DFT results

| formula | symmetry | case | method | remark | result | measured |
|---|---|---|---|---|---|---|
| In4Ga2P3Sb3 | Cm | +1.6% biaxial strain in the (001) plane, other dimensions held | DFT-LDA | - | energy relative to the unstrained cell 5.700 meV/atom; mean in-plane stress, positive in tension 2.019 GPa | - |
| Fe2 Ir1 Os1 Ta4 | R3̄m | -2.4% axial strain in the [0001] direction | r²SCAN | - | volume 15 Å³ per atom | - |
| Co2 Cu1 Ru1 | C2/m | +1.2% axial strain in the [010] direction | GGA-PBEsol | not the ground state | net magnetic moment 0.6 μB per atom | - |
| Au3Bi3In2Sn | P3m1 | +1% biaxial strain in the (0001) plane | GGA-PBE | - | density of states within about 0.2 eV of the Fermi level 0.440 states/eV per atom; mean in-plane stress, positive in tension 0.569 GPa | - |
| Ag2BeSiO4 | Pc | - | GGA-PBEsol | - | formation energy -1.8 eV per atom | - |
| C15 TaCo2 | Fd-3m | +2.4% uniaxial strain along [001] | GGA-PBE | - | net magnetic moment 0.2 μB per atom | - |
| H4 In1 Na1 | R3̄m | - | GGA-PBEsol | - | formation energy 0.2 eV per atom | - |
| Ba3 O9 Ti2 Zr1 | Pmm2 | +3.6% biaxial strain parallel to (001) | r²SCAN | - | energy relative to the unstrained cell 32.17 meV/atom; mean in-plane stress, positive in tension 10.14 GPa | - |
| HfO2 | P42/nmc | +2% biaxial strain in the (001) plane, other dimensions held | PET-OMat-S (machine-learned potential) | without LO-TO splitting | highest zone-center phonon frequency 615 cm⁻¹ | unstrained HfO2 (P21/c): highest zone-centre phonon = 773 cm⁻¹ (Raman scattering) |
| gallium niobate (GaNbO₄) | P2₁/c | - | GGA-PBE | - | theoretical band gap 2.0 eV | - |
| LuTa3O9 | P21/m | - | HSE06@PBE | - | theoretical smallest direct gap 5.450 eV | - |
| Al5 B1 N3 P3 | Cm | at 6 GPa | GGA-PBEsol | - | volume 13 Å³ per atom | - |
| GaSe | - | sheet, on the lattice of GaTe | GGA-PBE | - | mean electron effective mass 0.14 electron masses | - |
| gamma-indium monoselenide | R3m | +2.25% axial strain in the [112̄0] direction | PBE+D3(BJ) | - | lattice constant a 4.041 Å; lattice constant c 24.74 Å; density 5.442 g/cm³; mean distance to the nearest neighbour 2.661 Å; shortest distance from In to its first shell of neighbours 2.660 Å; longest distance from In to its first shell of neighbours 2.796 Å | unstrained InSe (rhombohedral, R3m): density = 5.59 g/cm³; unstrained InSe (γ-3R, R3m): a = 4, c = 24.946 Å (single crystal) |
| wurtzite cadmium telluride | - | - | PET-OMAD-S (machine-learned potential) | - | volume 34 Å³ per atom | CdTe (F-43m): volume = 34.01 Å³/atom (diffraction) |
| HfZrO4 | I41md | - | HSE | - | theoretical smallest direct gap 5.476 eV | - |
| Al1 Ga1 Sb2 | C2/m | -1% biaxial strain parallel to (001) | GGA-PBE | - | volume 23 Å³ per atom | - |
| hcp cobalt | P6₃/mmc | -3% biaxial strain parallel to (0001) | MEAM (force field) | - | energy relative to the unstrained cell 25.69 meV/atom; mean in-plane stress, positive in tension -13.21 GPa | - |
| GaAlP2 | P-4m2 | - | GFN1-xTB (tight binding) | without LO-TO splitting | highest zone-center phonon frequency 392 cm⁻¹ | - |
| Al2 In1 N6 Sc3 | Amm2 | - | r²SCAN | - | theoretical smallest direct gap 1.817 eV | - |
| Br1 Mn1 S2 Sb1 | C2/m | ferromagnetic (001) planes stacked antiferromagnetically | GGA-PBE | - | largest spin moment on one atom 4.143 μB | - |
| 3R-AgNiO2 | R-3m | - | PET-OMat-S (machine-learned potential) | - | volume 12 Å³ per atom | volume = 11.45 Å³/atom (diffraction) |
| B3P2N | - | sheet | GGA-PBEsol | - | electron affinity 3.6 eV | - |
| Fe7 Ni1 Pt8 | Cmmm | at 4 GPa | GGA-PBEsol | - | volume 13 Å³ per atom | - |
| O8 Si3 Ti1 | P3 | - | SevenNet-l3i5 (machine-learned potential) | - | formation energy -2.8 eV per atom | - |
| Bi1 Ca2 O6 Ta1 | I4/m | - | DFT-LDA | - | mean electron effective mass 0.68 electron masses | - |
| tin (Sn) | Pmmn | - | DFT-LDA | - | density of states within about 0.4 eV of the Fermi level 0.548 states/eV per atom | - |
| Al4 Co1 Ir1 | Cmmm | +1.5% axial strain in the [100] direction | GGA-PBEsol | - | lattice constant a 5.499 Å; lattice constant b 8.351 Å; lattice constant c 4.153 Å; density 6.253 g/cm³; mean distance to the nearest neighbour 2.478 Å; shortest distance from Ir to its first shell of neighbours 2.500 Å | - |
| B4 In3 N7 | Cm | at 2 GPa | PBE0 | - | theoretical smallest direct gap 4.256 eV | - |
| Ag1 Cu1 Mn2 Sb2 | P4̄m2 | +0.75% biaxial strain parallel to (001) | MACE-MPA-0 (machine-learned potential) | - | energy relative to the unstrained cell 0.425 meV/atom; mean in-plane stress, positive in tension 0.479 GPa | - |
| magnesium titanate (MgTiO₃) | C2/m | +4.5% biaxial strain parallel to (001) | r²SCAN | without LO-TO splitting | highest zone-center phonon frequency 797 cm⁻¹ | unstrained MgTiO3 (R-3): highest zone-centre phonon = 714 cm⁻¹ (powder, 293 K, Raman spectroscopy) |
| Mo1 O5 Sn1 | Amm2 | - | GGA-PBEsol | - | volume 14 Å³ per atom | - |